First-principles data

vdW-DF2 predicts that BeCuAgGeTe4 in I-4, #82 has a volume of 30.8 Å³/atom. r2SCAN+rVV10 gives Cs2NiF5 in P4/mmm, #123 (uniaxial [001] strain of -1.2%) a volume of 20.2 Å³/atom. r²SCAN gives LaMoN2 in P4/mmm, #123 a volume of 14.4 Å³/atom. GGA-PBEsol predicts that Sr3AlIn2 in P4/mmm has a volume of 31.1 Å³/atom. HISS+SOC predicts that pyrite-type GeO2 has a volume of 8.4 Å³/atom. In the lab, GeO2 (P42/mnm) shows a volume of 9.22 Å³/atom (diffraction). Stillinger-Weber (force field) predicts that CdZnSe2 in P63mc, #186 has a volume of 25.1 Å³/atom. LDA predicts that ZrV4W in F-43m, #216 (under 6 GPa) has a volume of 14.1 Å³/atom. rev-vdW-DF2 predicts that HfRuRhGa in F-43m, #216 has a volume of 15.2 Å³/atom. SevenNet-0 (machine-learned potential) gives TaIrAu in Imm2, #44 (remark: doubtful: it relaxed to a cell whose proportions differ from the given one's by over 8%) a volume of 17.0 Å³/atom. GGA-PBEsol gives KAg2InCl6 in R-3, #148 a volume of 28.2 Å³/atom. HISS+SOC predicts that BaHBrCl in Pm, #6 (under 4 GPa) has a volume of 24.2 Å³/atom. r2SCAN-L gives GaAl3P3Sb in Cm, #8 a volume of 22.4 Å³/atom. SevenNet-0+D3(BJ) (machine-learned potential) gives BiTeF in P3m1, #156 (uniaxial [11-20] strain of +0.8%) (remark: doubtful: it relaxed to a cell whose proportions differ from the given one's by over 8%) a volume of 24.5 Å³/atom. rMS-RPBEl gives Ba2SrCa in F-43m, #216 a volume of 59.1 Å³/atom. HSEsol predicts that Mg4ZnCd3Al4 in P-43m, #215 has a volume of 21.4 Å³/atom. optB88-vdW gives Rb2SeBr4I2 in C2/m, #12 a volume of 36.0 Å³/atom. WC gives CoSn2 in Fm-3m, #225 (biaxial ε_∥ = +1%, (001) plane) a volume of 19.4 Å³/atom. In experiments on unstrained CoSn2 (I4/mcm), the volume is 18.42 Å³/atom (diffraction). rev-vdW-DF2 gives HfNbV2C4 in Pmm2 a volume of 10.4 Å³/atom. r²SCAN gives Rb3Ag3Sb2 in R-3m, #166 a volume of 34.0 Å³/atom. SevenNet-0 (machine-learned potential) predicts that Mn3FeAl4 in P4/mmm, #123 (biaxial ε_∥ = -1.5%, (110) plane) has a volume of 12.2 Å³/atom. r2SCAN+rVV10 gives Sn2STe in R-3m, #166 (under 2 GPa) a volume of 26.7 Å³/atom. PBE0 gives AgAlSe2 in P3m1, #156 (uniaxial [1-100] strain of +0.75%) a volume of 21.5 Å³/atom. When unstrained AgAlSe2 (I-42d) is measured, the volume is 23.83 Å³/atom (diffraction). r²SCAN predicts that TaNbGe in Fmmm has a volume of 16.9 Å³/atom. r2SCAN+SOC gives KCsLiVTe4 in I-4, #82 a volume of 39.5 Å³/atom.